{"formula": "TaCoAs2", "sg": "P63/mmc", "xc": "DFT-r2SCAN", "incompressibility [GPa]": 178}
{"formula": "YNbO4", "sg": "P2/c", "xc": "DFT-r2SCAN", "incompressibility [GPa]": 162}
{"formula": "olivine LiMnPO4", "xc": "r2SCAN+U", "incompressibility [GPa]": 92}
{"formula": "CsTiO2", "sg": "I-42d", "xc": "r2SCAN+U", "incompressibility [GPa]": 52}
{"formula": "ThMnSi2", "sg": "Cmcm", "xc": "DFT-r2SCAN", "incompressibility [GPa]": 102}
{"formula": "Fe2Ti8O19", "sg": "C2/m", "xc": "r2SCAN+U", "incompressibility [GPa]": 224}
{"formula": "full-Heusler Co2FeAl", "xc": "DFT-r2SCAN", "incompressibility [GPa]": 205}
{"formula": "Zr4Co2In4Sn", "sg": "P2/m", "xc": "DFT-r2SCAN", "incompressibility [GPa]": 101}
{"formula": "AlVO(BO3)", "sg": "Pnma", "xc": "r2SCAN+U", "incompressibility [GPa]": 177}
{"formula": "Ta2N", "sg": "P-3m1", "xc": "DFT-r2SCAN", "incompressibility [GPa]": 292, "experimental value": "Ta2N (phase not stated): bulk modulus = 360 GPa"}
{"formula": "WIr2Be9", "sg": "Pmmn", "xc": "DFT-r2SCAN", "incompressibility [GPa]": 187}
{"formula": "La4Ni2Ru", "sg": "I-42d", "xc": "DFT-r2SCAN", "incompressibility [GPa]": 51}
{"formula": "Na2CuP", "sg": "Cmcm", "xc": "r2SCAN+rVV10", "incompressibility [GPa]": 39}
{"formula": "B2 FeSi", "xc": "DFT-r2SCAN", "incompressibility [GPa]": 273, "experimental value": "bulk modulus = 225 GPa (powder, experimental equation of state to 67 GPa)"}
{"formula": "Rb3UTe4", "sg": "P2/c", "xc": "r2SCAN+rVV10", "incompressibility [GPa]": 19}
{"formula": "K3SbTe4", "sg": "I-43m", "xc": "r2SCAN+rVV10", "incompressibility [GPa]": 14}